{"compound": "Ru2Co", "space_group": "P-3m1", "method": "DFT-PBEsol", "unit cell dimension a [angstrom]": 2.619, "cell length c [angstrom]": 6.281, "crystal density [g/cm3]": 11.62, "average nearest-neighbour interatomic distance [angstrom]": 2.556, "smallest interatomic separation [angstrom]": 2.556}
{"compound": "Al₂AsBi", "space_group": "#122", "system": "(110) surface plane, 6.4-Å-thick slab", "method": "rev-vdW-DF2", "work function φ [eV]": 4.94}
{"compound": "In₈P₂SnAs₅", "space_group": "#3", "system": "two widely spaced dopants", "method": "PET-OMat-S+D3(BJ) (machine-learned potential)", "defect–defect interaction energy (negative if attractive) [eV]": 0.051}
{"compound": "MgRh2PdB", "space_group": "P4/mmm", "system": "neutral B vacancy, 30-atom cell", "method": "BEEF-vdW", "electronic DOS in a window of about ±0.4 eV centered on the Fermi energy [states/eV per atom]": 0.888}
{"compound": "Au₃O₄", "space_group": "#14", "system": "(010) surface plane, 13.6-Å-thick slab", "method": "r²SCAN-L", "remark": "doubtful: it includes the strain energy of another functional's geometry", "surface energy σ [J/m^2]": 0.85}
{"compound": "BaSrMgIn", "space_group": "F-43m", "method": "MACE-MPA-0 (machine-learned potential)", "polycrystalline longitudinal sound velocity [km/s]": 3.416, "polycrystalline transverse sound velocity [km/s]": 2.062, "ΘD (elastic) [K]": 203.8}
{"compound": "Nb2W3Mo6", "space_group": "C2/m", "method": "DFT (LDA)", "electronic DOS in a window of about ±0.4 eV centered on the Fermi energy [states/eV per atom]": 0.555}
{"compound": "Al₃B₂P₅", "space_group": "#160", "system": "Cd incorporated on the Al sublattice (Cd_Al) (site 2 of 3), 1-in-9 replacement", "method": "DFT-HSE06", "remark": "doubtful: it includes the strain energy of another functional's geometry", "substitutional energy [eV]": 2.49}
{"compound": "NbNi₂Al₃", "space_group": "#123", "system": "neutral vacancy on the Al sublattice (V_Al) (4-fold site), 24-atom supercell", "method": "DFT-r2SCAN", "mean radial shift ⟨Δr⟩ of the defect's first neighbours (negative if inward) [angstrom]": -0.030, "largest host-atom relaxation distance [angstrom]": 0.048}
{"compound": "BaLaAl2O6", "space_group": "Fm-3m", "system": "K substituting for La, 1 in 4", "method": "SevenNet-l3i5 (machine-learned potential)", "substitutional energy [eV]": 7.69}
{"compound": "Bi₂GeO₅", "space_group": "#36", "method": "DFT-PBEsol", "volume per atom [Å^3/atom]": 14.4, "experiment": "volume = 14.46 Å³/atom (diffraction)"}
{"compound": "Hf2V2C3", "space_group": "C2/m", "system": "(001) surface, 10.0 Å film", "method": "HISS", "electronic DOS in a window of about ±0.2 eV centered on the Fermi energy [states/eV per atom]": 0.184, "electron spin polarization in an energy window around EF [%]": 41.56, "maximum local spin moment [Bohr magnetons]": 1.336}